Benchmark for SbBr3 (Pnma)

### Volume
| source | value | notes |
|---|---|---|
| HSE06+D3 | 32.01 Å³/atom | calculated |
| r²SCAN+D3 | 34 Å³/atom | calculated |
| r²SCAN+D4 | 34.52 Å³/atom | calculated |
| r²SCAN+rVV10 | 33.23 Å³/atom | calculated |
| lab | 34.31 Å³/atom | diffraction |